## intermetallic Ti3Au (Cmcm)
r2SCAN results
B0: 135 GPa

## Cr2F5 (dichromium pentafluoride) (C2/c)
r2SCAN+U, by a search for non-collinear orders results
total magnetic moment allowing for noncollinear order: 0.00 μB per formula unit

## ordered In0.25Ga0.75Te (P63mc), temperature: 600, bands: hse06, doping: 19
Boltzmann transport with scattering in proportion to the density of states (r2SCAN's bands fitted to HSE06's, with spin-orbit coupling) results
Seebeck coefficient α at 600 K for 10¹⁹ cm⁻³ electron doping with relaxation time τ ∝ 1/DOS: -276 μV K⁻¹
Seebeck coefficient α at nh = 10¹⁹ cm⁻³ and T = 600 K with relaxation time τ ∝ 1/DOS: 211 μV K⁻¹

## zirconium copper germanide Zr2CuGe4 (Cmcm), (170) face
r2SCAN results
E_vac − EF: 4.31 eV

## palladium germanide Pd3Ge4 (R-3m), (10-17) face
r2SCAN+rVV10 results
surface energy γ: 1.07 J/m²

## Cu2HgSnTeSe3 (Cm)
r2SCAN+rVV10 results
daylight transmittance at a film thickness of 10 nm: 50 %
localized surface plasmon resonance quality factor −ε1/ε2 at 633 nm: 0.00
power reflection coefficient at 633 nm: 30 %
absolute reflectance anisotropy between polarizations at 633 nm: 2 points
CIELAB a* − b*: -2.5

## GaSiO3 (P-31m)
a fit to the RPA's screening (on r2SCAN's bands) results
screening parameter: 1.42 Å⁻¹

## kotulskite (PdTe) (P63/mmc)
r2SCAN results
root mean square Fermi velocity: 6.35 10⁵ m/s
a-axis plasma frequency: 5.01 eV
Drude plasma frequency for E ∥ b: 5.01 eV
ωp,c: 6.47 eV

## Bi24O33(PO4)2 (P222)
r2SCAN results
cell volume per atom: 16.0 Å³ per atom

## InO (indium(II) oxide) (I4/mmm)
HSE06 results
calculated Eg^dir: 1.64 eV

## intermetallic PdPt4 (Immm)
PBEsol results
G-modulus: 65 GPa
tensile modulus: 181 GPa

## (331)-oriented full-Heusler Fe2TiSn surface
r2SCAN results
E_vac − EF: 4.09 eV

## ordered ZnSiSb0.5P1.5 (C2)
r2SCAN results
LTC in the direction of easiest heat flow at room temperature from the phonon Boltzmann equation at the r2SCAN level: 20.60 W/mK

## BaBe(PO4)F (Cc)
r2SCAN results
B0: 79 GPa

## Zr5C3N2 (R-3m)
r2SCAN results
density: 6.81 g/cm^3
E_hull (compound itself excluded from the hull): 8 meV per atom
cohesive energy Ec: 7.51 eV atom⁻¹
electronic DOS g(EF): 0.21 per eV per atom

## intermetallic Ti3Ir2In3 (P-62m)
r2SCAN results
formation energy per atom: -0.62 eV atom⁻¹

## 3R-copper indium oxide
r2SCAN results
density: 6.39 g/cm^3
E_hull (compound itself excluded from the hull): 21 meV per atom
cohesive energy Ec: 4.32 eV atom⁻¹

## tin telluride Sn2Te5 (C2/m)
r2SCAN results
density: 5.63 g/cm^3
E_hull (compound itself excluded from the hull): 60 meV per atom
cohesive energy Ec: 2.65 eV atom⁻¹

## KZn(CO3)F (P-6c2)
r2SCAN+rVV10 results
calculated electronic band gap: 4.79 eV

## niobium antimonide Nb5Sb4 (I4/m)
r2SCAN results
Allen-Dynes logarithmic average frequency ωln calculated with the r2SCAN functional: 15.9 meV
λL (clean limit, r2SCAN): 83 nm
r2SCAN superconducting coherence length in the clean limit: 2679 nm
r2SCAN product λ⟨ω²⟩ of EPC constant and mean square phonon frequency: 135 meV²

## Li3Nb3TeO12 (P1)
r2SCAN results
cell volume per atom: 11.0 Å³ per atom

## YPtAl (Pnma)
Eliashberg theory (on r2SCAN's linear response, with PBEsol's spin-orbit correction) results
λ⟨ω²⟩ (r2SCAN, with any SOC correction): 123 meV²
ω_log (r2SCAN, with any SOC correction): 12.8 meV

## sodium indium sulfide NaInS2 (R-3m)
r2SCAN+rVV10, without spin-orbit coupling, over all directions results
average electron effective mass: 0.43 mₑ

## orthorhombic calcium hafnium oxide
r2SCAN results
r²SCAN fraction of the positive part of CTE(300 K) compensated by modes with γi < 0: 0.00 %
direction-averaged CLTE at room temperature (full QHA with r2SCAN): 8.2 ppm/°C
largest principal value of the r²SCAN thermal expansion tensor at room temperature: 12.2 ppm/°C
lowest linear thermal expansion coefficient in any direction at room temperature (r2SCAN): 2.3 ppm/°C
r2SCAN linear CTE along the least expanding axis at room temperature: 2.3 ppm/°C
spread in linear thermal expansivity among the three axes at room temperature calculated with r2SCAN: 9.85 ppm/°C
expt.: linear thermal expansion coefficient 7 10⁻⁶/K (283 to 1573 K)

## lutetium tungsten oxide LuWO4 (P-1), NSP calculation
r2SCAN+U results
formation energy per atom: -2.86 eV atom⁻¹

## Tc2Si (Pnma)
r2SCAN results
cell volume per atom: 13.8 Å³ per atom

## NaCl-type terbium monobismuthide
r2SCAN+rVV10 results
remark: 4f moments left out
net magnetic moment μ: 0.00 μB per atom

## In3PTe3 (R3m)
r2SCAN+rVV10 results
density: 5.48 g/cm^3
E_hull (compound itself excluded from the hull): 35 meV per atom
cohesive energy Ec: 3.08 eV atom⁻¹

## MgPt5Be4 (P4/mmm)
r2SCAN results
formation energy per atom: -0.81 eV atom⁻¹

## Cu2MgSiSe4 (I-42m)
r2SCAN results
cell volume per atom: 21.9 Å³ per atom
expt.: Cu2MgSiSe4 (Pmn21): volume 21.98 Å³/atom (293 K, diffraction)

## scheelite-type calcium molybdenum oxide (I41/a), temperature: 300, mass of: Ca, mass: 87.6
Boltzmann equation in the hybrid HSE06, with Ca's mass set to 87.6 results
proportion of lattice thermal conductivity due to interband phonon tunnelling at room temperature (Boltzmann transport, HSE06, modified mass for one element): 12.91 %
Γ_4ph/Γ_total of heat-carrying modes (300 K, BTE, HSE06, modified mass for one element): 8.7 %
phonon mean free path at 50% cumulative lattice thermal conductivity at room temperature (BTE, HSE06, one element's mass changed): 7.9 nm
a-axis lattice thermal conductivity at room temperature (BTE, HSE06, atomic mass of one element modified): 2.96 W/mK
lattice thermal conductivity along the b axis at room temperature from the Boltzmann transport equation in HSE06 with the atomic mass of one element changed: 2.96 W/mK
lattice thermal conductivity along the c axis at room temperature (BTE, HSE06) with the atomic mass of one element altered: 2.64 W/mK

## lanthanum tin nitride La7Sn3N2 (Cmmm)
r2SCAN results
cell volume per atom: 27.6 Å³ per atom